Computed values

1. BaZnIn3 [I4mm]: PBEsol+D3(BJ) computed band gap 0.0 eV
2. In₄B₄P₂Sb₃As₃ [Fmm2]: LDA density of states within about 0.4 eV of the Fermi level 0.103 states/eV per atom
3. Co-Pd compound Co₅Pd₃ [R3m], (112̄0) slab, 3.9 Å thick film: MACE-MPA-0 (machine-learned potential) surface energy 1.9 J/m2
4. Bi2Sb2STe5 [Cm]: LDA (remark: without LO-TO splitting) highest zone-center phonon 169 cm-1
5. Zr4AuN3 [P63/mmc]: r2SCAN lattice constant a 3.269 Å, lattice constant c 24.62 Å
6. Ga3Al5As8 [Pm], Cd substituting for Al (site 2 of 5), 1 in 10: r2SCAN+rVV10 substitution energy 1.7 eV
7. (112̄0) ordered Cd₀.₅Hg₀.₅Te surface [P3m1], 4.6 Å thick film: PBEsol ionization potential 5.3 eV
8. ScGe₂ (scandium digermanide) [C2/c], Hf on the Sc site, 1/10 substitution: r2SCAN+SOC (remark: doubtful: it includes the strain energy of another functional's geometry) substitution energy 0.2 eV
9. Pt-Ni-Zn compound Pt₂NiZn [I4/mmm], (100) slab, 3.9 Å thick film: TM magnetic moment 0.3 μB/atom
10. 2H delafossite silver aluminium oxide, Au on the Ag site, 1/8 substitution: HSE06 (remark: doubtful: it includes the strain energy of another functional's geometry) substitution energy 0.2 eV
11. (010) Pb₄SnSe₂Te₃ surface [Imm2], 12.6 Å thick film: PBEsol surface energy 0.2 J/m2
12. Ir-Sn compound IrSn₄, thin film exposing the (100) face, approx. thickness 13 Å, Pb instead of the outermost Sn: MVS (remark: doubtful) density of states within about 0.2 eV of the Fermi level 0.473 states/eV per atom
13. ScNi5 [P6/mmm]: rSCAN density of states within about 0.4 eV of the Fermi level 0.907 states/eV per atom, spin polarisation near the Fermi level -49.16 %, largest spin moment on one atom 0.494 μB
14. chalcopyrite silver gallium ditelluride, Be on the Ag site, 1/8 substitution: HSE06 computed widest gap near the Fermi level 1.044 eV, computed gap between filled and empty levels 0.000 eV [lab value: undoped AgGaTe2 (I-42d): band gap = 1.15 eV]
15. Rb₂Mg₂BiAs (rubidium magnesium bismuth arsenide) [Imma]: optB88-vdW computed band gap 0.6 eV
16. Pd₃AuBi₆Sb₂ (palladium gold bismuth antimonide) [R3̄], (0001) slab, 7.9 Å thick film: MS-B86bl computed band gap 0.0 eV
17. La-Sc-Ga compound LaSc₂Ga₄ [Immm], (010) slab, 8.3 Å thick film: r2SCAN mean distance to the nearest neighbour 2.655 Å, distance between the film's outermost nuclei 6.239 Å, shortest distance between two atoms 2.446 Å
18. CdHg₂Zn₃Se₆ (cadmium mercury zinc selenide) [Pmm2], neutral Se-site vacancy (site 3 of 6), 24 atoms per supercell, pure elements as reference: PBEsol formation energy 1.6 eV
19. zincblende carborundum, Pt on the Si site, 1/16 substitution: r2SCAN+rVV10 (remark: doubtful: it includes the strain energy of another functional's geometry) substitution energy 5.4 eV
20. Ga₆AlAs₇ (gallium aluminum arsenide) [C2], neutral Al on the Ga site (site 2 of 3), 56 atoms per supercell, pure elements as reference: HSE06 (remark: doubtful: it includes the strain energy of another functional's geometry) formation energy -0.3 eV
21. Pb₂GeSe₄ [Ama2]: PET-OMAD-S (machine-learned potential) shear modulus (Hill average) 9.94 GPa, Young's modulus (Hill average) 26.75 GPa, highest zone-centre vibration of the computed cell 266.3 cm⁻¹, Poisson's ratio (Hill average) 0.345, longitudinal speed of sound in a polycrystal 2.449 km/s, transverse speed of sound in a polycrystal 1.191 km/s
22. Ba2SrCaTe4 [P2/m]: TM volume 38 Å³/atom
23. Y₅TaNbO₁₂ (yttrium tantalum niobium oxide) [C2]: r2SCAN mean distance from Nb to its 6 nearest neighbours 2.026 Å, mean distance from Ta to its 6 nearest neighbours 2.010 Å
24. Rh6NiAl5 [Cmmm], (010) surface, 12.6 Å film: N12 density of states within about 0.2 eV of the Fermi level 0.732 states/eV per atom, spin polarisation near the Fermi level -27.34 %, largest spin moment on one atom 0.514 μB